Simulation summary

formula & space group & system & theory & computed E$_{gap}$ [eV] & experiment \\
\hline
HfO2 & Pca21 & - & HSEsol & 5.93 & HfO2 (phase not stated): band gap = 5.8 eV \\
monoclinic Sc$_3$AlN$_4$ & C2/m & - & HSEsol & 1.31 & - \\
monoclinic Hf$_3$ZrS$_5$Se$_3$ & Cm & - & DFT (PBE) & 0.49 & - \\
In2TeS & P3m1 & - & r2SCAN+D3(BJ)-ATM & 0.71 & - \\
WSTe & Pm & sheet, 2 layers & optB88-vdW & 0.00 & - \\
Y2ScInN4 & I-4m2 & (100) surface, 9.6 Å film & PBE0+D3(BJ) & 2.76 & - \\
ThAgPO & - & thin (100)-oriented layer, about 8 Å thick (on the ordered crystal's own axes), with Hf for the outermost Th & r2SCAN+SOC & 0.44 & - \\
monoclinic WReS$_4$ & Cm & two-dimensional crystal, 1 layer & DFT (PBEsol) & 0.00 & - \\
MoSi2-type Au$_2$Al(001) slab & I4/mmm & 13.1 Å film & PW91 & 0.00 & bulk Au2Al (phase not stated): band gap = 0 eV (metallic, no gap) \\
monoclinic PbSO$_3$ & P2$_1$/m & - & HSE06@PBE & 4.37 & - \\
YAs & - & (001) film, about 12 Å thick & hybrid DFT (HSE06) & 0.00 & - \\
ferroelectric NaNO$_2$(010) slab & - & 13.7 Å film & HSE06@PBE & 3.87 & bulk NaNO2 (Imm2): optical gap = 3.22 eV (77 K, optical absorption onset) \\
α-GeTe(11$\bar{2}$0) slab & - & 10.6 Å film & PBE0@PBE & 1.63 & bulk GeTe (distorted rock salt, R3m): band gap = 0.6 eV \\
orthorhombic Ga$_3$PAs$_2$(100) slab & Imm2 & 6.0 Å film & PBE0@PBE & 1.72 & - \\
tetragonal Al$_4$Sb$_2$AsP & P$\bar{4}$2m & - & DFT (PBEsol) & 0.56 & - \\
TiSnPtSe6 & Cm & sheet, 1 layer & DFT (r2SCAN) & 0.69 & - \\
MgAlSi4 & P2/m & - & WC & 0.00 & - \\
monoclinic AgAlSSe(010) slab & Cc & 12.5 Å film & HSE03 & 2.47 & - \\
TiSi & - & thin (010)-oriented layer, about 13 Å thick & DFT (PBE) & 0.00 & - \\
HfSnS4 & - & (110) film, about 8 Å thick ({100} on the underlying cubic axes) & HSE06@PBE & 1.81 & - \\
3R-MoS2 & R3m & sheet, 3 layers & rSCAN & 1.05 & - \\
tetragonal LiGaO$_2$(001) slab & I4$_1$/amd & 10.7 Å film & hybrid DFT (HSE06) & 3.25 & bulk LiGaO2 (orthorhombic, Pna21): band gap = 5.6 eV \\
In2CS & R3m & (11-20) surface, 7.7 Å film & hybrid DFT (HSE06) & 1.17 & - \\
monoclinic Sc$_5$InY$_2$N$_8$ & Pm & - & DFT (LDA) & 0.32 & - \\
monoclinic Sb$_4$S$_3$Te$_3$(010) slab & C2/m & 8.2 Å film & DFT (LDA) & 0.77 & - \\
monoclinic Ge$_2$SeTe(010) slab & Cm & 12.1 Å film & DFT (r2SCAN) & 0.85 & - \\
rhombohedral As$_2$Se$_3$ & R$\bar{3}$m & two-dimensional crystal, 3 layers & DFT (PBEsol) & 0.36 & bulk As2Se3 (P21/c): band gap = 1.99 eV (single crystal, 10 K, electroabsorption) \\
monoclinic PdNiGe$_2$(010) slab & P2$_1$/m & 5.3 Å film & PW91 & 0.00 & - \\
monoclinic W$_3$MoS$_5$TeSe$_2$ & Pm & - & GW (G0W0 from PBE) & 1.23 & - \\
monoclinic Hg$_2$SSe & Cm & - & DFT (PBE) & 0.00 & - \\
Ti3Ni & Pm-3m & - & DFT (PBEsol) & 0.00 & - \\
monoclinic GeSiO$_4$(001) slab & P2$_1$ & 21.1 Å film & DFT (r2SCAN) & 3.48 & - \\